Simulation summary

crystal; symmetry; method; volume per atom [Å³ per atom]; observed
Ba4Sb2O; #129; r2SCAN; 36.6; Ba4Sb2O (I4/mmm): volume = 33.55 Å³/atom (diffraction)